Computed values

According to r²SCAN+U, WMoI$_2$Br$_4$ (space group C2) has a largest atomic magnetic moment of 2.28 μB, a magnetisation μ$_{0M}$ of 0.00 T and a magnetic energy difference ΔE = E$_{other}$ − E$_{FM}$ (lowest-energy other order) of -130 meV per magnetic atom.
At the r²SCAN level, Nb$_3$Ru (space group Cmmm) shows a largest atomic magnetic moment of 0.53 μB, a magnetisation μ$_{0M}$ of 0.00 T, a magnitude of the spin polarization at the Fermi level of 0.0 % and a magnetic energy difference ΔE = E$_{other}$ − E$_{FM}$ (lowest-energy other order) of -3 meV per magnetic atom.
At the r²SCAN+rVV10 level, ReCl$_4$ (space group Cmce) shows a largest atomic magnetic moment of 1.55 μB, a magnetisation μ$_{0M}$ of 0.00 T and a magnetic energy difference ΔE = E$_{other}$ − E$_{FM}$ (lowest-energy other order) of -86.1 meV per magnetic atom.
According to r²SCAN, MnPt(CN)$_2$ (space group C2/m) has a largest atomic magnetic moment of 4.03 μB, a magnetisation μ$_{0M}$ of 0.00 T, a magnitude of the spin polarization at the Fermi level of 0.0 % and a magnetic energy difference ΔE = E$_{other}$ − E$_{FM}$ (lowest-energy other order) of -75 meV per magnetic atom.
At the r²SCAN+U level, RbVF$_3$ (space group P6$_3$/mmc) shows a largest atomic magnetic moment of 2.20 μB, a magnetisation μ$_{0M}$ of 0.00 T and a magnetic energy difference ΔE = E$_{other}$ − E$_{FM}$ (lowest-energy other order) of -132 meV per magnetic atom.
In the lab, Mn3B4 (Immm) shows an ordered moment of 0.44 μB (powder, for Mn, Mn at 4(g) site, neutron diffraction). According to GGA-PBE, Mn$_3$B$_4$ (space group Immm) has a largest atomic magnetic moment of 1.66 μB, a magnetisation μ$_{0M}$ of 0.44 T, a magnitude of the spin polarization at the Fermi level of 18 % and a magnetic energy difference ΔE = E$_{other}$ − E$_{FM}$ (lowest-energy other order) of -16 meV per magnetic atom.
Experimentally, MnO2 (P42/mnm) has an ordered moment of 2.34 μB (for Mn). According to r²SCAN+U+rVV10, 1T-MnO2 (space group P-3m1) has a largest atomic magnetic moment of 2.70 μB, a magnetisation μ$_{0M}$ of 1.11 T and a magnetic energy difference ΔE = E$_{other}$ − E$_{FM}$ (lowest-energy other order) of 1.2 meV per magnetic atom.
At the r²SCAN+U level, MgV$_2$Cl$_6$ (space group R3) shows a largest atomic magnetic moment of 2.53 μB, a magnetisation μ$_{0M}$ of 0.36 T and a magnetic energy difference ΔE = E$_{other}$ − E$_{FM}$ (lowest-energy other order) of 1.4 meV per magnetic atom.
At the r²SCAN level, ScUO$_4$ (space group C2/c) shows a largest atomic magnetic moment of 0.89 μB, a magnetisation μ$_{0M}$ of 0.16 T and a magnetic energy difference ΔE = E$_{other}$ − E$_{FM}$ (lowest-energy other order) of 2.2 meV per magnetic atom.
According to r²SCAN+U+rVV10, RaMnO(BO$_3$) (space group P-6) has a largest atomic magnetic moment of 3.27 μB, a magnetisation μ$_{0M}$ of 0.00 T and a magnetic energy difference ΔE = E$_{other}$ − E$_{FM}$ (lowest-energy other order) of -76 meV per magnetic atom.
According to r²SCAN+U, MnTi$_5$Ta$_2$O$_{16}$ (space group Pmmm) has a largest atomic magnetic moment of 4.05 μB, a magnetisation μ$_{0M}$ of 0.00 T and a magnetic energy difference ΔE = E$_{other}$ − E$_{FM}$ (lowest-energy other order) of -7 meV per magnetic atom.
At the r²SCAN level, CsTiF$_4$ (space group P4/mbm) shows a largest atomic magnetic moment of 0.68 μB, a magnetisation μ$_{0M}$ of 0.00 T and a magnetic energy difference ΔE = E$_{other}$ − E$_{FM}$ (lowest-energy other order) of -13 meV per magnetic atom.
According to r²SCAN+rVV10, FeSeI (space group P2$_1$/c) has a largest atomic magnetic moment of 3.42 μB, a magnetisation μ$_{0M}$ of 0.00 T and a magnetic energy difference ΔE = E$_{other}$ − E$_{FM}$ (lowest-energy other order) of -356.8 meV per magnetic atom.
At the r²SCAN level, RhIrO$_4$ (space group Cmmm) (remark: the magnetic order is undecided) shows a largest atomic magnetic moment of 0.16 μB, a magnetisation μ$_{0M}$ of 0.08 T, a magnitude of the spin polarization at the Fermi level of 27 % and a magnetic energy difference ΔE = E$_{other}$ − E$_{FM}$ (lowest-energy other order) of 3.1 meV per magnetic atom.
At the r²SCAN level, LaCoSi (space group P4/nmm) (remark: the magnetic order is undecided) shows a largest atomic magnetic moment of 0.83 μB, a magnetisation μ$_{0M}$ of 0.00 T, a magnitude of the spin polarization at the Fermi level of 0.0 % and a magnetic energy difference ΔE = E$_{other}$ − E$_{FM}$ (lowest-energy other order) of -4 meV per magnetic atom.
In the lab, Rh2CoSn (phase not stated) shows a saturation moment per atom of 0.412 μB (77 K, in 7 kOe). According to GGA-PBE, cubic Heusler Rh$_2$CoSn has a largest atomic magnetic moment of 1.88 μB, a magnetisation μ$_{0M}$ of 0.47 T, a magnitude of the spin polarization at the Fermi level of 66 % and a magnetic energy difference ΔE = E$_{other}$ − E$_{FM}$ (lowest-energy other order) of 30 meV per magnetic atom.
At the r²SCAN level, Na$_3$Mn(CO$_3$)As (space group P2$_1$) shows a largest atomic magnetic moment of 3.97 μB, a magnetisation μ$_{0M}$ of 0.00 T and a magnetic energy difference ΔE = E$_{other}$ − E$_{FM}$ (lowest-energy other order) of -460 meV per magnetic atom.
At the r²SCAN level, Cr$_2$PN$_3$ (space group Cmc2$_1$) shows a largest atomic magnetic moment of 2.85 μB, a magnetisation μ$_{0M}$ of 0.00 T and a magnetic energy difference ΔE = E$_{other}$ − E$_{FM}$ (lowest-energy other order) of -386 meV per magnetic atom.
According to r²SCAN+rVV10, Cr$_5$S$_3$Cl$_4$ (space group P1) has a largest atomic magnetic moment of 3.40 μB, a magnetisation μ$_{0M}$ of 0.00 T and a magnetic energy difference ΔE = E$_{other}$ − E$_{FM}$ (lowest-energy other order) of -34 meV per magnetic atom.
At the r²SCAN level, Mn2Th4P3N4 (space group I4/mmm) shows a largest atomic magnetic moment of 3.63 μB, a magnetisation μ$_{0M}$ of 0.00 T, a magnitude of the spin polarization at the Fermi level of 0.0 % and a magnetic energy difference ΔE = E$_{other}$ − E$_{FM}$ (lowest-energy other order) of -440 meV per magnetic atom.
At the GGA-PBE level, La$_2$CoSnO$_6$ (space group P2$_1$/c) shows a largest atomic magnetic moment of 2.47 μB, a magnetisation μ$_{0M}$ of 0.00 T and a magnetic energy difference ΔE = E$_{other}$ − E$_{FM}$ (lowest-energy other order) of -14 meV per magnetic atom.
At the r²SCAN+rVV10 level, TiMnRh$_4$Al$_2$ (space group P4/mmm) shows a largest atomic magnetic moment of 3.90 μB, a magnetisation μ$_{0M}$ of 0.51 T, a magnitude of the spin polarization at the Fermi level of 31 % and a magnetic energy difference ΔE = E$_{other}$ − E$_{FM}$ (lowest-energy other order) of 40.8 meV per magnetic atom.
According to r²SCAN, NiAs-type FeSb has a largest atomic magnetic moment of 2.52 μB, a magnetisation μ$_{0M}$ of 0.00 T, a magnitude of the spin polarization at the Fermi level of 0.0 % and a magnetic energy difference ΔE = E$_{other}$ − E$_{FM}$ (lowest-energy other order) of -135 meV per magnetic atom.
At the r²SCAN+U level, Sr2CoTiO6 (space group Fm-3m) shows a largest atomic magnetic moment of 0.96 μB, a magnetisation μ$_{0M}$ of 0.00 T and a magnetic energy difference ΔE = E$_{other}$ − E$_{FM}$ (lowest-energy other order) of -3.4 meV per magnetic atom.